Simulation summary

crystal  symmetry  system  theory  atomic volume [Å³/atom]  measured
wurtzite ZnO  P6_3mc  -0.8% biaxial strain parallel to (11-20)  Tersoff (force field)  11.7  unstrained ZnO (P63mc): volume = 11.90 Å³/atom (293 K, diffraction)
Ca8N2P2TeSe  Amm2  -  LDA  22.3  -
Na2AgAuTe2  P-6m2  -  WC  26.0  -
In3Ga2Sb5  R3m  -  GGA-PBEsol  32.2  -
Ag4Pb2S2Te3Se  P1  -  vdW-DF2  34.5  -
A15 V3Ir  Pm-3n  -  SevenNet-0 (machine-learned potential)  13.7  volume = 13.70 Å³/atom (diffraction)
Al3PAsSb  C222_1  at 4.5 GPa  GGA-PBEsol  22.6  -
SnGe2SiO8  Cmmm  -  SG4  9.6  -